Calculated properties

Li10Tl2S7 (P3m1, no. 156) / r2SCAN+rVV10 / atomic volume 18.1 Å3/atom
AlBSO6 (P1, no. 1) / HSE06 / atomic volume 14.5 Å3/atom
CdGaAlTe4 (I-4) / r2SCAN / atomic volume 33.0 Å3/atom
BaAg2C3S2 (R-3m, no. 166) / r2SCAN+rVV10 / atomic volume 18.2 Å3/atom
NbAuAl (P63/mmc, no. 194) / r2SCAN / atomic volume 16.7 Å3/atom
In3BrCl2 (Cmcm) / rev-vdW-DF2 / atomic volume 30.2 Å3/atom
FeGa2Ge (P42/mnm, no. 136) / r2SCAN / atomic volume 15.8 Å3/atom
Sr3BiMnF5 (P4/nmm, no. 129) / r2SCAN / atomic volume 18.9 Å3/atom
ordered Hf0.5Zr0.5Os (Fm-3m, no. 225) / r2SCAN / atomic volume 17.3 Å3/atom
SiI2Br (C2/m, no. 12) / r2SCAN+D4 / atomic volume 40.2 Å3/atom
BaFeH8 (P-4, no. 81) / r2SCAN / atomic volume 9.2 Å3/atom
RhOsO4 (Cmmm) / r2SCAN / atomic volume 10.6 Å3/atom
FeO2 (I-42d, no. 122) / r2SCAN / atomic volume 14.8 Å3/atom [experiment: FeO2 (P1): volume 14.21 Å³/atom (diffraction)]
CsLuBr4 (I41/a, no. 88) / PBE / atomic volume 45.7 Å3/atom
Pa2Rh2Sn (P4/mbm, no. 127) / r2SCAN / atomic volume 21.0 Å3/atom
Sr2MgP2 (P21/c, no. 14) / r2SCAN+rVV10 / atomic volume 26.2 Å3/atom
ZnCo4Fe3O8 (R-3m, no. 166) / r2SCAN / atomic volume 9.6 Å3/atom
orthorhombic ZnSiN2 (Pna21) / r2SCAN / atomic volume 10.3 Å3/atom
BaTh(BO3)2 (R-3c) / r2SCAN / atomic volume 15.0 Å3/atom
Na2IrSi3 (P63/mmc) / r2SCAN / atomic volume 15.8 Å3/atom
MgHfN2 (R-3m, no. 166) / PBE / atomic volume 11.4 Å3/atom
Mg2Cr(PO4)2 (P21/c, no. 14) / r2SCAN+U / atomic volume 11.3 Å3/atom
K2CuP (Cmcm, no. 63) / r2SCAN / atomic volume 26.0 Å3/atom
V2Tc2O9 (C2/m, no. 12) / r2SCAN+U / atomic volume 13.4 Å3/atom